crystal; space group; case; functional; remark; result; experiment
AgLaTa2O7; P4/mmm, tetragonal; -; GGA-PBEsol; -; formation energy from the elements -2.59 eV/atom; -
AlB2-type NbB2; P6/mmm, hexagonal; +1% uniaxial strain parallel to [1-100]; r²SCAN; -; "DOS within ~0.2 eV of E_F 0.324 states/eV per atom; average electron speed at the Fermi level 8.491 10⁵ m/s; ΔE vs. the undeformed cell 1.614 meV per atom; σ (uniaxial, tension positive) 5.281 GPa"; -
GaInAsBi; P3m1, trigonal; (11-20)-plane biaxial strain: -1%; PET-OMat-S (machine-learned potential); -; "ΔE vs. the undeformed cell 1.541 meV per atom; average in-plane normal stress (+ tensile, − compressive) -0.786 GPa"; -
MgInAlO4; R3m, rhombohedral; (0001)-plane biaxial strain: -0.8%; GGA-PBEsol; -; computed min. direct gap 2.842 eV; -
rutile GeO2; -; (001)-plane biaxial strain: -1.2%; GGA-PBEsol; -; mean atomic volume 9.3 Å3/atom; unstrained GeO2 (P42/mnm): volume 9.22 Å³/atom (diffraction)
ordered Sn0.6Si0.4; Cm, monoclinic; -; SevenNet-0 (machine-learned potential); -; θ_D from the mean sound velocity 203.8 K; -
Mn3NiN; P4/mmm, tetragonal; uniaxial strain ∥ [110]: +1%, transverse dimensions constant; GGA-PBEsol; -; "mean nearest-neighbor separation 2.008 Å; distance from nitrogen to the closest atom in its first coordination shell 1.855 Å; longest N–X distance (X = first-shell neighbor) 1.864 Å"; -
ordered Cd0.5Zn0.5Ga2O4; C2/m, monoclinic; (001)-plane biaxial strain: +0.5%; GFN1-xTB (tight binding); -; mean atomic volume 11.6 Å3/atom; -
SnSe2; -; two-dimensional crystal; r²SCAN; -; electron affinity χ 5.24 eV; -
Zn3InAlO6; R3m, rhombohedral; -1.2% uniaxial strain parallel to [1-100]; GGA-PBEsol; -; mean atomic volume 11.4 Å3/atom; -
Y3Si6N11; P4bm, tetragonal; (001)-plane biaxial strain: -1.5%; r²SCAN; -; mean atomic volume 11.6 Å3/atom; -
CdAlGaTe4; I-4; -; DFT-LDA; -; computed bandgap energy 1.38 eV; -
Hg3Zn3S5Se; P3m1; +2% biaxial strain in the (0001) plane; WC; -; mean atomic volume 23.8 Å3/atom; -
ScAl2Sb3; P-6m2, hexagonal; -; MS2; doubtful: it includes the strain energy of another functional's geometry; formation energy from the elements -0.25 eV/atom; -
ordered NbAs0.5P0.5; Imm2, orthorhombic; (001)-plane biaxial strain: -0.5%; GGA-PBE; -; "ΔE vs. the undeformed cell 0.963 meV per atom; average in-plane normal stress (+ tensile, − compressive) -1.676 GPa"; -
CdZnAsI; R3m, rhombohedral; (0001)-plane biaxial strain: -3%; GGA-PBEsol; -; "unit-cell parameter a 4.297 Å; cell parameter along the c axis 21.85 Å; volumetric mass density 5.413 g cm⁻³; mean nearest-neighbor separation 2.495 Å; distance from iodine to the closest atom in its first coordination shell 2.820 Å; longest I–X distance (X = first-shell neighbor) 2.820 Å"; -
Sn3SiO8; Cmmm; -; SevenNet-0 (machine-learned potential); without LO-TO splitting; highest optical phonon frequency at Γ 760 cm-1; -
PtP2; P-3m1, trigonal; -; PBE+D3(BJ); -; incompressibility 159 GPa; -
PbCdS2; P-6m2, hexagonal; lattice fixed to that of PbCdSe2; r²SCAN+rVV10; doubtful: a control may not isolate what it is meant to, or may not be quite as described; DOS within ~0.2 eV of E_F 0.334 states/eV per atom; -
SnMgO2; Imma; -; rev-vdW-DF2; -; mean atomic volume 16.9 Å3/atom; -
ordered Ge0.75Si0.25O2; R-3, rhombohedral; (10-10)-plane biaxial strain: -3%; GGA-PBEsol; -; computed bandgap energy 2.23 eV; -
ordered Si0.25Ge0.75C; P-43m, cubic; -1% uniaxial strain parallel to [001]; GGA-PBEsol; -; "lowest optical phonon frequency at Γ (imaginary shown as negative) 209.8 cm-1; mean high-frequency relative permittivity 7.760; zero-frequency electronic refractive index (directional average) 2.786"; -
ordered Si0.125Ge0.875; Cm, monoclinic; (010)-plane biaxial strain: -1%; GFN1-xTB (tight binding); -; mean atomic volume 23.7 Å3/atom; -
FeCoPtNi; Pmmm, orthorhombic; -; PET-OMat-S (machine-learned potential); -; incompressibility 179 GPa; -
NiFe; Pm-3m, cubic; -; GGA-PBE; -; "DOS within ~0.2 eV of E_F 1.599 states/eV per atom; average electron speed at the Fermi level 2.667 10⁵ m/s; spin polarisation near the Fermi level -78.51 %; highest spin moment of any atom 2.806 Bohr magnetons"; Fe0.5Ni0.5 (alloy, Fm-3m): ordered moment 2.6 μB (for Fe, neutron diffraction and magnetometry)
21R-SiC; -; +0.5% uniaxial strain parallel to [0001]; GGA-PBEsol; -; "unit-cell parameter a 3.079 Å; cell parameter along the c axis 53.16 Å; volumetric mass density 3.203 g cm⁻³; mean nearest-neighbor separation 1.888 Å; distance from silicon to the closest atom in its first coordination shell 1.887 Å; longest Si–X distance (X = first-shell neighbor) 1.901 Å"; "unstrained SiC (21R, R3m): a = 3.073, c = 52.78 Å (300 K); unstrained SiC (6H, P63mc): density 3.21 g/cm³ (calculated from cell, X-ray)"
HfSn3Se8; Pm-3m, cubic; -; PET-OMAD-S (machine-learned potential); without LO-TO splitting; highest optical phonon frequency at Γ 158 cm-1; -
ZrWC; P3m1; on the lattice of TiWC; PET-OMat-S (machine-learned potential); -; "G_H 110.7 GPa; E_Hill 301.7 GPa; C11 575.5 GPa; C12 235.4 GPa; C13 269.0 GPa; C33 594.8 GPa"; -
CoFe; R-3m, rhombohedral; +1.5% uniaxial strain parallel to [0001]; GGA-PBEsol; -; mean ε_trans -0.447 %; -
Ta3MoO6; R3, rhombohedral; -; PET-OMat-S (machine-learned potential); -; "C44 126.6 GPa; Poisson's ratio (Hill) 0.426"; -
ordered In0.5Ga0.5P; Pmn2_1, orthorhombic; -; HSE06@PBE; -; computed bandgap energy 1.84 eV; In0.5Ga0.5P (phase not stated): band gap 1.83 eV (p-type layer in tandem cell)
KYHf2Se6; Amm2, orthorhombic; -; PBE0@PBE; -; computed min. direct gap 2.361 eV; -